DFT results

Formula	Space group	System	Theory	Remark	Result	measured
AsGaSZn	R3m, #160	Ge substitutional on Ga (GeGa), 1 of 13 replaced	r2SCAN+D3(BJ)-ATM+SOC	doubtful: it includes the strain energy of another functional's geometry	ΔE_sub 1.96 eV	-
TiAgAl2	P4mm	neutral Al vacancy (next to 8 Al and 4 Ti), 32-atom cell	r2SCAN+D3(BJ)-ATM	-	electronic DOS in a window of about ±0.4 eV centered on the Fermi energy 0.567 states/eV per atom	-
NbS3Te3W2	Cm, #8	-	r2SCAN+D3(BJ)	-	calculated E_gap 0.00 eV	-
MoNb2V(110)	F-43m, #216	6.7-Å-thick slab	DFT-PBEsol	-	specific surface energy 2.62 J m-2	-
BiCsNaTl	R3m, #160	neutral Tl interstitial (Tl_i), 32-atom simulation cell	DFT (LDA)	doubtful	net magnetic moment of the simulation cell (spin only) 0.001 μ_B; largest local magnetic moment (spin contribution) 0.000 μ_B	-
Zr3TaSe8	-	neutral Zr vacancy (site 2 of 2) in a sheet, 36-atom cell	hybrid DFT (HSE06)	-	electronic DOS in a window of about ±0.4 eV centered on the Fermi energy 0.253 states/eV per atom	-
FeGaMnNi(110)	F-43m, #216	6.0-Å-thick slab	hybrid DFT (HSE06)	-	electronic DOS in a window of about ±0.2 eV centered on the Fermi energy 0.293 states/eV per atom; electron spin polarization in an energy window around EF -11.22 %; largest local magnetic moment (spin contribution) 4.074 μ_B	-
GaRh3	-	slab cut parallel to the (111) plane, around 13 Å in thickness	HSE12s	-	electronic DOS in a window of about ±0.2 eV centered on the Fermi energy 0.637 states/eV per atom	-
Co2Ga5La(100)	Immm, #71	7.9-Å-thick slab	BEEF-vdW	-	electronic DOS in a window of about ±0.2 eV centered on the Fermi energy 0.789 states/eV per atom	-
RbSb(001)	P212121, #19	12.7-Å-thick slab	hybrid DFT (HSE06)	-	CBM depth below vacuum 1.14 eV	-
Co5Cu(11-20)	P-6m2, #187	3.7-Å-thick slab	HISS	doubtful: the run may have ended in a false, metastable or unconverged electronic or spin state	electronic DOS in a window of about ±0.2 eV centered on the Fermi energy 0.174 states/eV per atom; electron spin polarization in an energy window around EF 18.99 %; largest local magnetic moment (spin contribution) 2.371 μ_B	-
W2Zr	P63/mmc, #194	-	DFT (r2SCAN)	-	mean atomic volume 18.5 Å^3/atom	W2Zr (Fd-3m): volume 18.36 Å³/atom (diffraction)
HgS2TeZn2(100)	Imm2, #44	4.0-Å-thick slab	HISS+SOC	doubtful: this k-mesh is coarse for a metal	CBM depth below vacuum 3.20 eV	-
strontium orthovanadate (Sr3V2O8)	C2, #5	(100) facet, 4.4-Å-thick slab	DFT (r2SCAN)	-	calculated smallest direct gap 4.106 eV	bulk Sr3V2O8 (R-3m): band gap 3.45 eV (powder, 295 K, UV-visible diffuse reflectance)
hexagonal rhodium monoboride(10-10)	-	11.6-Å-thick slab	DFT (LDA)	-	work function 4.75 eV	-
Al6CoCu2Rh	P3m1, #156	-	PET-OMat-S (machine-learned potential)	-	formation energy from the elements -0.45 eV/atom	-